First-principles data

Crystal & Space group & System & Theory & Remark & Highest Γ-point phonon frequency [1/cm] & measured \\
\hline
Zn₂Hg₂SSe₃ & R3m, rhombohedral & - & Stillinger-Weber (force field) & without LO-TO splitting & 420 & - \\
carbonyl sulfide & R3m, rhombohedral & at 1.5 GPa & rev-vdW-DF2 & without LO-TO splitting & 1995 & COS (R3m): highest zone-centre phonon = 2004 cm⁻¹ (film, 65 K, infrared transmission at normal incidence) \\
InGaAlSb3 & Cm & - & hybrid DFT (HSE06) & without LO-TO splitting & 313 & - \\
intermetallic FeCo₄Pt & P6/mmm, hexagonal & - & PET-OMat-S (machine-learned potential) & without LO-TO splitting & 283 & - \\
intermetallic AuSnBi & I4mm, tetragonal & - & DFT-LDA & without LO-TO splitting & 116 & - \\
Si₃Bi₄ & P4̄3m, cubic & - & PET-OMat-S (machine-learned potential) & without LO-TO splitting & 323 & - \\
Sn3Zn3Se4Te2 & P3m1 & - & SevenNet-0 (machine-learned potential) & without LO-TO splitting & 190 & - \\
Ta3TiC2Pb2 & P3m1 & - & hybrid DFT (HSE06) & without LO-TO splitting & 670 & - \\
intermetallic Ir₃AgCu₄ & Cm, monoclinic & - & SevenNet-0 (machine-learned potential) & without LO-TO splitting & 247 & - \\
CaPbZn2O2S2 & P3m1 & - & rev-vdW-DF2 & without LO-TO splitting & 565 & - \\
strontium nickel silicide SrNiSi₂ & Cmcm, orthorhombic & - & SevenNet-l3i5 (machine-learned potential) & without LO-TO splitting & 364 & - \\
yttrium ruthenium aluminum antimonide YRu₃AlSb & P6̄m2, hexagonal & - & PET-OMat-S (machine-learned potential) & without LO-TO splitting & 399 & - \\